Simulation summary

Within RPBE, Reuss's bound, as under hydrostatic pressure, szomolnokite (FeSO4·H2O) (space group C2/c) is found to have a bulk modulus of 36 GPa. In experiments on it, the bulk modulus is 45 GPa (high-pressure diffraction). monoclinic thallium gallium selenide (space group #15) was studied in DFT (LDA), where its lattice constant a equals 10.596 Å, its lattice constant b equals 10.595 Å, its lattice constant c equals 15.142 Å and its cell angle β equals 98.88 degrees. Measurements on it find a = 10.772, b = 10.771, c = 15.636 Å (monoclinic layered, literature crystal structure, on the paper's own axes). B3Ba5FO9 (space group #62) was studied in HSE06+D3, where its volume equals 15.7 Å³ per atom. As measured, it has a volume of 16.12 Å³/atom (293 K, diffraction). Within BEEF-vdW, aluminium hydride (AlH3) (space group #167) is found to have a formation energy of 0.00 eV per atom. When it is measured, the formation enthalpy is -0.0295 eV/atom (hexagonal, 298 K). Within PBE+D3, K2Mn(SO4)2·2H2O (space group #2) (remark: D3 may have made this false) is found to have a formation energy of -1.54 eV per atom. When K2Mn(SO4)2(H2O)2 (phase not stated) is measured, the formation enthalpy is -743.7 kcal/mol (298 K). Within HSEsol, Cs2Ge3S8Zn (space group #14) (remark: it relaxed far from the starting structure) is found to have a lattice constant a of 7.242 Å, a lattice constant b of 16.870 Å, a lattice constant c of 15.500 Å and a cell angle β of 124.06 degrees. Within HISS, mullite-type Bi2Fe4O9 (lattice parameters and atomic positions from r2SCAN+U) is found to have a calculated band gap of 4.55 eV. In experiments on it, the band gap is 2.1 eV (approximate value). Within rev-vdW-DF2, CoLi3MnNiO6 (space group #5) is found to have a volume of 8.4 Å³ per atom. Within vdW-DF3-opt2, cubic perovskite potassium niobium oxide is found to have a volume of 12.8 Å³ per atom. In the lab, KNbO3 (P4mm) shows a volume of 12.98 Å³/atom (diffraction). Within PBE+D3, perovskite NaO3Os is found to have a lattice constant a of 5.388 Å, a lattice constant b of 7.577 Å and a lattice constant c of 5.328 Å. Experiment gives it a = 5.384, b = 7.58, c = 5.328 Å (synchrotron powder XRD, on the paper's own axes). Within PBE+D3, LMP (LiMnPO4) (space group #62) (remark: D3 may have made this false) is found to have a static dielectric constant of 10.3. Ba4Cl2Ge3S9 (space group #173) was studied in DFT-r2SCAN, where its cohesive energy equals 4.31 eV per atom. rhombohedral Sb2Te3 (space group R-3m) was studied in revPBE+D3, where its bulk modulus equals 45 GPa. As measured, it has a bulk modulus of 40 GPa (equation of state with B' = 4.0). Within DFT-PBEsol, GaY (space group #63) is found to have a magnetic moment of 0.00 μB per atom. chalcopyrite lithium indium ditelluride was studied in revPBE+D3, where its volume equals 31.3 Å³ per atom. Within HSE06+D3, Co3Nb (space group #186) is found to have a magnetic moment of 1.48 μB per atom. In experiments on Co3Nb (C15, Fd-3m), the saturation moment per atom is 0.128 μB.